Simulation summary

AlN (space group Fm-3m) / MEAM (force field) / average volume per atom: 8.6 A^3/atom [observed: AlN (P63mc): volume 10.43 Å³/atom (diffraction)]
Cd2MnSiO6 (space group Fm-3m, No. 225) / DFT-r2SCAN (remark: not the ground state) / conduction-band effective mass: 0.67 m₀
RbO4I (space group F-43m, No. 216), under an applied pressure of 3 GPa / PBE0 / calculated minimum direct band gap: 4.359 eV
HfNb2N3 (space group I4/mmm) / DFT-r2SCAN / ΔE_f: -1.48 eV atom⁻¹
Ti3Ni3Ga2B (space group Amm2, No. 38), ε_biax = +2% in the (001) plane, all other strains zero / DFT-PBEsol / calculated band gap: 0.00 eV
AlB2N3 (space group P-6m2), at 6 GPa / PBEsol+D3(BJ) / average volume per atom: 8.9 A^3/atom
ordered Hf0.125Ti0.875N (space group P2/m, No. 10) / PET-OMAD-S (machine-learned potential) / average volume per atom: 9.6 A^3/atom
ditungsten carbide (W2C) (space group P-31m, No. 162), ε_biax = -2.25% in the (0001) plane, all other strains zero / DFT-r2SCAN / N(E) within ~0.2 eV of E_F: 0.530 states/eV per atom / energy relative to the unstrained structure: 33.00 meV/atom / avg. in-plane stress (+ = tension): -19.57 GPa
rubidium iodide (RbI) (space group P63/mmc, No. 194), 1 GPa, relaxed from P63/mmc / B3LYP / calculated band gap: 5.19 eV [observed: RbI (rocksalt, Fm-3m) at ambient pressure: band gap 6.1 eV]
Zr2Ge2PI (space group P4mm) / DFT-r2SCAN (remark: doubtful: it includes the strain energy of another functional's geometry) / ΔE_f: -0.76 eV atom⁻¹
CuRuPCl (space group Pmm2, No. 25) / DFT (LDA) (remark: doubtful: it includes the strain energy of another functional's geometry) / ΔE_f: 0.07 eV atom⁻¹
Ba2ZrSnO6 (space group P4/mmm, No. 123) / DFT-r2SCAN / average volume per atom: 14.5 A^3/atom
Sr2BiTaO6 (space group R-3, No. 148), biaxial ε_∥ = +1%, (0001) plane / DFT-PBEsol / perpendicular strain ε_⊥ along the (0001) normal: -0.835 %
ferroelectric orthorhombic zirconia / DFT-PBEsol / average volume per atom: 11.2 A^3/atom [observed: volume 11.28 Å³/atom (diffraction)]
ordered MgS0.5Se0.5 (space group Cm, No. 8) / DFT-PBE / average volume per atom: 25.4 A^3/atom
lanthanum scandate (LaScO3) (space group P3m1, No. 156), under an applied pressure of 4.5 GPa / PET-OMAD-S (machine-learned potential) (remark: doubtful: it relaxed to a cell whose proportions differ from the given one's by over 8%) / average volume per atom: 13.2 A^3/atom [observed: LaScO3 (Pnma) at ambient pressure: volume 13.31 Å³/atom (diffraction)]
ordered WSe0.25S1.75 (space group R3m, No. 160), biaxial ε_∥ = +0.5%, (0001) plane / vdW-DF-C09 (remark: doubtful: the k-points may have missed a band edge, or a crossing of bands) / calculated minimum direct band gap: 1.691 eV
TiMoCoAl5 (space group P4/mmm, No. 123) / SevenNet-l3i5 (machine-learned potential) / bulk modulus: 130 GPa
Ru3Ga4 (space group C2/m, No. 12) / revPBE (remark: doubtful: it includes the strain energy of another functional's geometry) / ΔE_f: 0.00 eV atom⁻¹
α-gallium / MACE-MPA-0 (machine-learned potential) (remark: without LO-TO splitting) / highest Γ-point phonon frequency: 197 cm-1 [observed: highest zone-centre phonon 246 cm⁻¹ (Raman scattering)]
BaCaHf2O6 (space group P4/mmm) / DFT-PBEsol (remark: doubtful) / directionally averaged hole effective mass (harmonic mean): 1.272 m₀
ordered InSe0.5S0.5, ultrathin sheet / PET-OMAD-S (machine-learned potential) / ΔE_f: -0.49 eV atom⁻¹
cadmium indium selenide (CdIn2Se4) (space group I-42m, No. 121), under an applied pressure of 4.5 GPa / B3LYP / calculated band gap: 1.84 eV [observed: CdIn2Se4 (P-42m) at ambient pressure: band gap 1.55 eV (photocurrent spectral response in a photoelectrochemical cell)]
CuZn4As3 (space group P-6m2) / AM05 (remark: doubtful: it includes the strain energy of another functional's geometry) / ΔE_f: 0.22 eV atom⁻¹